{"formula": "Mg5Ge", "sg": "No. 155", "case": "(10-10)-oriented surface, d_slab = 9.4 Å", "xc": "GGA-PBE", "average DOS within approximately ±0.2 eV of the Fermi level [states/eV per atom]": 0.406}
{"formula": "Ni3Cd2Sn2", "sg": "C2/m", "xc": "DFT-LDA", "average DOS within approximately ±0.2 eV of the Fermi level [states/eV per atom]": 0.554}
{"formula": "Al2Bi2Te3", "sg": "No. 166", "case": "Se dopant on a Te site (3-fold site), 1 out of 12", "xc": "DFT-LDA", "remark": "doubtful: it includes the strain energy of another functional's geometry", "energy of substitution [eV]": -0.50}
{"formula": "Td-WSe2", "sg": "No. 31", "xc": "PBE+D3(BJ)", "V/N [Å^3/atom]": 20.4, "experiment": "WSe2 (P63/mmc): volume = 20.26 Å³/atom (diffraction)"}
{"formula": "MoGeSi", "sg": "I4mm", "case": "W substituting for Mo, 20% W", "xc": "GGA-PBE", "average DOS within approximately ±0.4 eV of the Fermi level [states/eV per atom]": 0.192}
{"formula": "ordered Ga0.5Al0.5Sb", "sg": "No. 156", "case": "(11-20)-oriented surface, d_slab = 4.4 Å", "xc": "r2SCAN+rVV10", "valence band maximum below the vacuum level [eV]": 5.45}
{"formula": "Ta2WMo2", "sg": "No. 8", "xc": "GGA-PBE", "average DOS within approximately ±0.2 eV of the Fermi level [states/eV per atom]": 0.544}
{"formula": "Ru2GeSi", "sg": "P21", "case": "(001) surface, 9.7 Å film", "xc": "PET-MAD-S 1.6 (machine-learned potential)", "surface energy σ [J m⁻²]": 2.35}
{"formula": "1T-SnSe2", "case": "neutral Sn antisite on the Se site, 27-atom cell, Se-rich growth conditions", "xc": "r2SCAN+D3(BJ)", "formation energy E_f [eV]": 3.62}
{"formula": "Pb3ZrTi2O9", "sg": "Cmm2", "case": "Sb substituting for Ti, 1 in 4", "xc": "GGA-PBE", "remark": "doubtful", "energy of substitution [eV]": 6.47}
{"formula": "C49-TiSi2", "case": "(001)-oriented surface, d_slab = 8.9 Å", "xc": "GGA-PBEsol", "average DOS within approximately ±0.2 eV of the Fermi level [states/eV per atom]": 0.349}
{"formula": "AuCu2AsSe2S2", "sg": "Cmm2", "xc": "GGA-PBE", "formation energy per atom [eV atom⁻¹]": -0.06}